Simulation summary

Crystal	Symmetry	Case	Method	Remark	Result	lab value
Mg8SSe7	P3m1	-	evGW0@r2SCAN	-	calculated bandgap energy 4.46 eV	-
Sc2GeO4	Fd-3m	-	DFT-PBEsol	-	volume 12.9 Å^3/atom	-
LuCr4Cu3O12	Im-3	-	DFT-r2SCAN	doubtful	magnetic moment 0.30 Bohr magnetons per atom	-
MgSc2Rh	P4/mmm	-	DFT-r2SCAN	-	bulk modulus 71 GPa	-
MnAu5	Pmmn	spins alternating (010) planes	DFT-r2SCAN	-	magnetic moment 0.00 Bohr magnetons per atom	-
Sr2TaNO3	Immm	at 2 GPa	DFT-HSE06	-	calculated Eg (direct) 1.770 eV; hole effective mass (harmonic mean over directions) 0.365 mₑ	-
YCu2Si2	I4/mmm	16 GPa	MACE-MPA-0 (machine-learned potential)	-	volume 14.3 Å^3/atom	-
Ti4CoNi3Si4	Pm	-1.5% strain applied along the [010] axis	DFT (LDA)	-	DOS near EF (about ±0.4 eV) 0.654 states/eV per atom	-
CaGe3Te4	Pm	-	revTPSS	-	hole effective mass (harmonic mean over directions) 0.146 mₑ; median energy of optical transitions 1.985 eV	-
TaPt4SSe9	P3m1	-	r2SCAN+rVV10	-	volume 21.8 Å^3/atom	-
Ca3SiO	Imma	+1% strain applied along the [100] axis	HSEsol	-	calculated bandgap energy 0.52 eV	unstrained Ca3SiO (Imma): band gap = 0.87 eV (powder, diffuse reflectance)
Rh4NiCu	P3m1	-1.6% strain applied along the [0001] axis	PET-OMat-S (machine-learned potential)	-	volume 13.3 Å^3/atom	-
NaScAg2Cl6	R3	at 3 GPa	rSCAN	-	calculated bandgap energy 3.21 eV	-
TaNi7	Fm-3m	-	mBEEF	-	volume 11.2 Å^3/atom	-
W3MoS8	Imm2	8 GPa	optB86b-vdW	doubtful	electron effective mass 0.45 mₑ	-
C6H14N2	P21/c	+2.25% biaxial strain in the (001) plane	r2SCAN+D3(BJ)	-	calculated Eg (direct) 4.947 eV	-
Na2FeBr4	Cmmm	120° spin spiral	BLYP	-	calculated bandgap energy 0.00 eV	-
Zr3Se	Cmcm	-	DFT-PBEsol	-	lowest zone-center optical phonon frequency (negative if imaginary) 78.98 cm-1	-
ZrCuAl	Imma	-	DFT (LDA)	doubtful: it includes the strain energy of another functional's geometry	enthalpy of formation -0.41 eV/atom	-
ScAg3	P4/nmm	-	DFT-r2SCAN	-	enthalpy of formation -0.06 eV/atom	-
ZrPdAg	I4mm	-	MACE-MPA-0 (machine-learned potential)	-	lowest zone-center optical phonon frequency (negative if imaginary) 123.8 cm-1	-
Mn3Si4	I4/mmm	ferromagnetic order	DFT-PBEsol	-	enthalpy of formation -0.50 eV/atom	-
SrNiRuGe2	I-4m2	biaxial ε∥ = -1.6%, (100) plane	vdW-DF-cx	-	DOS near EF (about ±0.2 eV) 0.384 states/eV per atom	-
ScWF6	Fm-3m	-	PET-MAD-S 1.6 (machine-learned potential)	-	bulk modulus 108 GPa	-
La2SnBr2	R-3m	+2% biaxial strain in the (0001) plane, other dimensions held	mBEEF	-	calculated Eg (direct) 0.820 eV	-
CsSrSb	P63/mmc	-	DFT-PBEsol	-	bulk modulus 25 GPa	-
C4H12F4O2Se2Pb2	P-1	4.5 GPa	rVV10	-	hole effective mass (harmonic mean over directions) 4.561 mₑ	-
LaB6	Pm-3m	-	HISS	-	calculated bandgap energy 0.00 eV	-
SbF3	Ama2	-	G0W0+BSE	-	lowest direct exciton binding energy 1.252 eV; spectral position of the lowest-energy bright exciton 6.228 eV; threshold energy for strong absorption (10 per micrometer) 6.003 eV; reflectivity at 589 nm 7.595 %; real part of the complex refractive index at 589 nm 1.761	refractive index = 1.667 (at 589 nm, greatest principal value)
Rb2HgSe2	C2/m	-	DFT-r2SCAN	-	enthalpy of formation -0.99 eV/atom	-
ZrNiPdSi2	I-4m2	-	DFT-PBEsol	-	enthalpy of formation -0.86 eV/atom	-
Na2SnS2Te	Imm2	-	DFT-HSE06	-	calculated Eg (direct) 2.457 eV	-